Computed values

crystal & space group & case & theory & result & measured \\
\hline
ordered Sn$_{0.5}$Si$_{0.5}$O$_2$ & P2$_1$, #4 & +3.6% uniaxial strain along [100] & MACE-MPA-0 (machine-learned potential) & energy relative to the unstrained cell 3.407 meV/atom; uniaxial stress, positive in tension 2.003 GPa & - \\
bcc indium & - & -1% uniaxial strain along [111] & GGA-PBE & volume 27.3 Å³ per atom & unstrained In (I4/mmm): volume 25.49 Å³/atom (diffraction) \\
K1 Nb1 O6 Sb2 & P4mm, #99 & - & GW (G0W0 from PBE) & theoretical band gap 1.51 eV & - \\
lithium fluoride & Fm$\bar{3}$m, #225 & - & GGA-PBEsol & density 2.686 g/cm³; mean distance to the nearest neighbour 2.002 Å; lattice constant a 4.003 Å; mean distance from the Li site to its 6 nearest neighbours 2.002 Å & density 2.635 g/cm³ (298 K), a = 4.028 Å (single crystal, from 2d of (200)) \\
ordered Ge$_{0.5}$Si$_{2.5}$N$_4$ & Pm, #6 & -4.5% biaxial strain in the (001) plane & GFN1-xTB (tight binding) & mean electron effective mass 0.74 electron masses & - \\
θ-dinickel silicide & - & - & GGA-PBE & volume 11.0 Å³ per atom & volume 10.51 Å³/atom (diffraction) \\
K3 Nb2 O9 Ta1 & Cm, #8 & +2% biaxial strain in the (100) plane & GGA-PBEsol & lattice constant a 5.583 Å; lattice constant b 5.771 Å; lattice constant c 12.20 Å; density 5.309 g/cm³; mean distance to the nearest neighbour 2.081 Å; shortest distance from O to its first shell of neighbours 1.891 Å & - \\
B1 Hf1 Ni6 Zr1 & P4mm, #99 & - & vdW-DF-cx & density of states within about 0.2 eV of the Fermi level 0.455 states/eV per atom & - \\